{"compound": "Mn3FeF10", "space_group": "P2_1/c", "method": "r2SCAN", "maximum local spin moment [μ_B]": 4.580}
{"compound": "Li3VGa2As3", "space_group": "C2/c", "method": "PBE", "maximum local spin moment [μ_B]": 2.240}
{"compound": "Ba2CuB6O12", "space_group": "R-3", "method": "PBEsol", "maximum local spin moment [μ_B]": 0.678}
{"compound": "chromium nitride", "space_group": "I4/mmm", "system": "[110]–[001] shear strain: +1.5%", "method": "PBE", "maximum local spin moment [μ_B]": 2.255, "total energy per atom referenced to zero strain [meV/atom]": 0.671, "shear stress τ [GPa]": 1.412, "experiment": "unstrained CrN (orthorhombic, Pnma): ordered moment 2.4 μB (for Cr)"}
{"compound": "spinel cadmium chromium sulfide", "system": "(001) in-plane biaxial strain of -1%", "method": "HSE06", "maximum local spin moment [μ_B]": 2.865, "experiment": "unstrained CdCr2S4 (normal cubic spinel, Fd-3m): ordered moment 3 μB (single crystal, for Cr, 2 K, SQUID magnetometry)"}
{"compound": "BaSrMnO4", "space_group": "Pna2_1", "method": "r2SCAN", "maximum local spin moment [μ_B]": 2.650}
{"compound": "fluorite-type chromium dioxide", "space_group": "Fm-3m", "method": "r2SCAN", "maximum local spin moment [μ_B]": 2.129}
{"compound": "beta-Cu2P2O7", "space_group": "C2/m", "system": "on the lattice of Mn2P2O7", "method": "HSE06", "maximum local spin moment [μ_B]": 0.829}
{"compound": "NaLiMn2O4", "space_group": "P2", "method": "r2SCAN", "maximum local spin moment [μ_B]": 3.564}
{"compound": "Bi2FeAlSe6", "space_group": "R3", "method": "HSE06", "maximum local spin moment [μ_B]": 3.829}
{"compound": "HgV2P4O14", "space_group": "P-1", "system": "-2% biaxial strain in the (010) plane", "method": "r2SCAN", "maximum local spin moment [μ_B]": 1.824}
{"compound": "KFeSe2", "space_group": "C2/c", "method": "PBE", "maximum local spin moment [μ_B]": 2.691, "experiment": "ordered moment 3 μB (powder, for Fe, neutron diffraction)"}